With HSE06@PBE, we obtain for a free-standing 2D crystal of Bi₃SbTe₆ (Cm) (layer count 2) a theoretical energy gap of 0.77 eV.

With DFT (PBE), we obtain for a substitutional P impurity at the S site (P(S)) in MoNbSSe₃ (P3m1) (sublattice concentration 1/4) (remark: doubtful: it includes the strain energy of another functional's geometry) a substitution energy of 1.67 eV.

With DFT (PBEsol), we obtain for Ga₂Cs₂Br₃Cl₃(1 1 0) surface (Fmm2) (film 11.3 angstroms in thickness) a mean NN distance of 2.642 Å, a film thickness measured between the outermost atomic centers of 12.68 Å and a shortest interatomic distance d_min of 2.186 Å.

Calculations on cubic Ag₂O(1 1 1) surface (Pn3̄m) (film 5.4 angstroms in thickness) with DFT-LDA yield an electron affinity (EA) of 5.04 eV.

With DFT (PBE), we obtain for a free-standing 2D crystal of WTe₂ (R3m) (1L) an electron affinity (EA) of 3.66 eV.

Calculations on a substitutional In impurity at the Ag site (In(Ag)) (next to 9 Ag and 3 Al) in AlAg₄ (R3̄m) (6.25% In doping) with r2SCAN meta-GGA yield a lattice parameter a of 2.915 Å, a lattice parameter c of 35.13 Å, a mean dopant-site bond length (CN = 12) of 2.927 Å and a relative change in mean atomic volume of 1.873 %.

With DFT (PBE), we obtain for Mg₂SSe(112̄0) surface (R3m) (film 10.1 angstroms in thickness) (remark: doubtful: it includes the strain energy of another functional's geometry) a surface energy of 0.53 J m⁻².

Calculations on Ni₂CoSi₆(1 0 0) surface (I4/mmm) (film 7.6 angstroms in thickness) with PET-OMat-S (machine-learned potential) yield a surface energy of 1.38 J m⁻².

With DFT (PBE), we obtain for SnSiGe2 (R3m) a lattice parameter a of 4.176 Å, a lattice parameter c of 20.53 Å, a density of 4.693 g/cm³, a mean NN distance of 2.494 Å and a minimum pair distance r_min (H atoms omitted) of 2.421 Å.

Calculations on Nb₂CN(101̄0) surface (R3̄m) (film 4.5 angstroms in thickness) with r2SCAN meta-GGA (remark: doubtful: it includes the strain energy of another functional's geometry) yield a surface energy of 2.84 J m⁻².

Calculations on the (010) surface of Al4P2AsSb (Cm) (8.1 Å film) with r2SCAN+rVV10 yield an electron affinity (EA) of 4.24 eV.

Calculations on a substitutional Ca impurity at the Ba site (Ca(Ba)) in Ti₂SrBaO₆ (Cm) (sublattice concentration 1/4) with HSE03 (remark: doubtful: the cells may differ in a second way, such as a distortion that only some of them made, so their differences needn't come from the stated change) yield a theoretical maximum bandgap in the neighbourhood of the Fermi energy of 3.170 eV and a theoretical energy gap between occupied and unoccupied states of 3.170 eV. In the lab, Ba0.5Sr0.5TiO3 (alloy, Pm-3m) shows an optical gap of 3.96 eV (film).

Calculations on rhombohedral Al₄C₃(112̄0) surface (film 6.7 angstroms in thickness) with DFT (PBEsol) (remark: doubtful: it includes the strain energy of another functional's geometry) yield a surface energy of 1.94 J m⁻².

Calculations on Ga₂InAs₃(1 0 0) surface (Imm2) (film 4.1 angstroms in thickness) with DFT-LDA yield a mean NN distance of 2.420 Å, a film thickness measured between the outermost atomic centers of 2.566 Å and a shortest interatomic distance d_min of 2.386 Å.

Calculations on a neutral O monovacancy (V(O)) (site 3 of 4) in ZrHfO₄ (Pc) (24-atom supercell, elemental reference states) with DFT (PBE) yield a ΔEf of 6.00 eV.

Calculations on CrSiTe₃ (R3̄) with PET-OMat-S+D3(BJ) (machine-learned potential) yield a formation enthalpy of -0.20 eV per atom.

With rev-vdW-DF2, we obtain for a neutral Zr vacancy (site 2 of 2) in HfZr4N5 (C2/m) (30-atom cell, from the pure elements) (remark: doubtful: it includes the strain energy of another functional's geometry) a ΔEf of 2.94 eV.

With DFT (PBE), we obtain for NiCoFe₂ (Cmcm) a magnetic moment per atom of 1.97 μB per atom.

With AM05, we obtain for α-VSr₂O₄(0 0 1) surface (I4/mmm) (film 12.6 angstroms in thickness) a theoretical energy gap of 0.00 eV. As measured, VSr2O4 (I4/mmm) has a band gap of 0.2 eV (film, optical conductivity).

Calculations on Nb₂TaZrN₄ (P3m1) with DFT (PBEsol) yield a lattice parameter a of 2.996 Å and a lattice parameter c of 11.04 Å.

Calculations on a neutral P antisite on the As site (P(As)) in In₄P₃As (Amm2) (32-atom supercell, elemental reference states) with r2SCAN+rVV10 (remark: doubtful: it includes the strain energy of another functional's geometry) yield a ΔEf of -0.02 eV.

With DFT (PBE), we obtain for ZnCo(101̄0) surface (P6/mmm) (film 7.1 angstroms in thickness) a magnetic moment per atom of 0.70 μB per atom.

With PBE+D3(BJ), we obtain for SnSe₂ (Fd3̄m) a volume of 27.0 Å³ per atom. As measured, SnSe2 (P-3m1) has a volume of 25.73 Å³/atom (diffraction).

With DFT-LDA, we obtain for a substitutional Hf impurity at the Zr site (Hf(Zr)) in Zr₂HCl (P4̄m2) (sublattice concentration 1/16) (remark: doubtful: it includes the strain energy of another functional's geometry) a substitution energy of 0.32 eV.